Computed values

Within PBEsol+SOC, TiFeAs in P-62m is found to have a DOS near EF (about ±0.2 eV) of 0.850 states/eV per atom.

Within PET-OMat-S (machine-learned potential), TiTaIrNi5 in Pmm2 is found to have a volume of 13 Å3/atom.

Ba6Bi3N2 in I4/mmm (-2% [110] uniaxial strain) was studied in HISS (remark: doubtful: it relaxed to a cell whose proportions differ from the given one's by over 8%), where its DOS near EF (about ±0.4 eV) equals 0.553 states/eV per atom, its energy relative to the unstrained structure equals 2.328 meV per atom and its uniaxial normal stress (compression negative) equals -0.915 GPa.

Within GGA-PBEsol, Mg3Cd2ZnTe6 in P3m1 (remark: doubtful) is found to have a relative permittivity εr (electronic contribution, averaged over directions) of 7.115 and a long-wavelength refractive index n∞ averaged over polarisation directions of 2.667.

Within TPSSh, magnesium gallium selenide (MgGa2Se4) in P-42m (fixed MgIn2Se4 cell) is found to have a computed E_gap of 1.6 eV. Measurements on unstrained MgGa2Se4 (defect chalcopyrite-like, tetragonal, I-4) find a band gap of 2.96 eV (powder, 300 K, UV-Vis-NIR diffuse reflectance).

Within MVS, O3-NaScO2 is found to have a hole conductivity effective mass (directional harmonic mean) of 1.022 mₑ.

Within GGA-PBEsol, La4Ni3PtO10 in P-1 (-1% biaxial strain in the (001) plane) (remark: doubtful) is found to have an energy relative to the unstrained structure of 2.637 meV per atom and an average in-plane normal stress (+ tensile, − compressive) of -3.210 GPa.

RaAgSH in P4/nmm was studied in GGA-PBEsol (remark: without LO-TO splitting), where its highest-frequency Γ mode without LO–TO splitting equals 859 cm^-1.